First-principles data

At the r²SCAN level, Li2GeF6 [P-31m] shows a formation energy from the elements of -2.98 eV/atom.
According to r²SCAN, RbNaZnO2 [C2/c] (on the lattice of KNaZnO2) has a lowest zone-centre optic mode frequency (negative when imaginary) of 62.77 cm^-1.
At the r²SCAN level, LaGaOS2 [Pbcm] shows a cell volume per atom of 18.6 Å3/atom.
According to r²SCAN, Y3NiZn2Al3 [P-62m] has an electron-phonon resistivity at 300 K of 49.6 uOhm cm.
According to WC, LiAlTe2 [P3m1] has a highest Gamma-point phonon wavenumber of the calculated cell of 367.4 cm^-1.
According to r²SCAN, Pd2Cu2Sn [I4mm] (in the Au2Cu2Sn lattice) (remark: without LO-TO splitting) has a highest Γ-point phonon frequency of 155 cm^-1.
According to MACE-MPA-0 (machine-learned potential), Sc4SnO8 [C2/m] has a polycrystalline shear modulus in the Voigt-Reuss-Hill approximation of 49.17 GPa, a Hill-averaged Young's modulus of 129.6 GPa, a Poisson's ratio (Hill) of 0.318, a speed of sound (longitudinal, polycrystalline) of 6.855 km s⁻¹, a polycrystalline transverse sound velocity of 3.543 km s⁻¹ and a Debye characteristic temperature from elastic data of 491.0 K.
According to SOGGA11, Ta8CuRuRh2 [I4/mmm] has a cell volume per atom of 17.1 Å3/atom.
According to r2SCAN+D3(BJ), HfSn2Se6 [R-3] has a lattice parameter a of 6.610 Å, a c-axis length of 18.81 Å, a mass density of 6.227 g/cm3, an average nearest-neighbor distance of 2.700 Å and a Sn–neighbour distance averaged over the 6 closest atoms of 2.708 Å.
According to TM, Sr3ZnMg3Si2 [P-62m] has a cell volume per atom of 25.3 Å3/atom.
At the PET-MAD-S 1.6 (machine-learned potential) level, Fr2BaSrF6 [Fm-3m] (remark: without LO-TO splitting) shows a highest Γ-point phonon frequency of 417 cm^-1.
According to LDA, Pb2SnSe2Te [P3m1] has a computed direct gap E_g,dir of 0.157 eV.
According to SOGGA, Li3TaS4 [P-43m] has a lowest zone-centre optic mode frequency (negative when imaginary) of 86.81 cm^-1, an average high-frequency dielectric constant of 3.071, a direction-averaged n(0) of 1.752 and a n_e − n_o of 0.000.
According to HSE06, Ca2PtGaO6 [R-3] has a polycrystalline transverse sound velocity of 2.538 km s⁻¹ and a Debye characteristic temperature from elastic data of 381.6 K.
At the GGA-PBEsol level, ZrPdAg [P4/nmm] shows a phonon-limited basal-plane resistivity at 300 K of 21.60 uOhm cm, an e-ph resistivity at 300 K (I ∥ c) of 26.95 uOhm cm, a λ_ep of 0.364 and an electron mean free path (EMFP) at 300 K of 8.119 nm.
Measurements on Na2ZrO3 (C2/c) find a formation enthalpy of -1686 kJ/mol (powder, 298.15 K, hydrofluoric-acid solution calorimetry). According to GGA-PBEsol, Na2ZrO3 [C2/c] has a formation energy from the elements of -2.54 eV/atom.
At the PBE0 level, Ga5PAsSb3 [R3m] (+1% strain applied along the [11-20] axis) shows a cell volume per atom of 26.0 Å3/atom.
At the r²SCAN level, V2S3 [R-3c] (remark: without LO-TO splitting) shows a highest Γ-point phonon frequency of 428 cm^-1.
At the r²SCAN level, HfTiN2O [I4mm] (+1.6% biaxial (110) strain at constant perpendicular cell length) shows a lowest zone-centre optic mode frequency (negative when imaginary) of 169.5 cm^-1, an average high-frequency dielectric constant of 6.308 and a direction-averaged n(0) of 2.512.
At the PET-MAD-S 1.6 (machine-learned potential) level, InAlBSb3 [Cm] shows a bulk modulus K of 58 GPa.
At the HSE12 level, NbCuNi6 [Cmmm] (biaxial ε_∥ = -3%, (001) plane) shows a cell volume per atom of 11.0 Å3/atom.
According to GGA-PBEsol, In6P2As3Sb [P-4m2] (remark: without LO-TO splitting) has a highest Γ-point phonon frequency of 303 cm^-1.
According to HISS, Ba2ScZrO6 [Fm-3m] has a density of states within about 0.2 eV of the Fermi energy of 0.501 states/eV per atom.
At the GGA-PBEsol level, CuAsS2 [Pnma] shows an electron band mass of 0.40 m0.
According to optB88-vdW, TaV2Ru [F-43m] has a density of states within about 0.2 eV of the Fermi energy of 0.656 states/eV per atom and a ⟨v_F⟩ of 4.430 10⁵ m/s.
According to BEEF-vdW, WSTe [R3m] (+2% biaxial strain in the (0001) plane) (remark: without LO-TO splitting) has a highest Γ-point phonon frequency of 373 cm^-1.
At the MACE-MPA-0 (machine-learned potential) level, LaRh2Si2P [I4/mmm] (remark: without LO-TO splitting) shows a highest Γ-point phonon frequency of 388 cm^-1.
As measured, Li2O (Fm-3m) has a band gap of 8.0 eV (single crystal). According to r²SCAN, Li2O [Fm-3m] has a computed E_g of 5.77 eV.
According to r²SCAN, NbTiSiGe3 [C2] has a cell volume per atom of 15.6 Å3/atom.
According to r²SCAN, trigonal silver dicyanamide (AgC2N3) (+3% uniaxial deformation along [1-100], cell otherwise fixed) has a computed E_g of 3.74 eV.
According to r²SCAN, SiSn [P-6m2] (P = 2 GPa) has a lattice parameter a of 4.190 Å, a c-axis length of 6.928 Å, a mass density of 4.628 g/cm3, an average nearest-neighbor distance of 2.463 Å, a shortest Sn–neighbor distance in the first coordination shell of 2.576 Å and a longest Sn–neighbour distance in the first coordination sphere of 2.806 Å.
According to LDA+U, ZnHfO3 [R-3] (remark: doubtful) has a reciprocal of the direction-averaged inverse hole effective mass of 1.566 m0.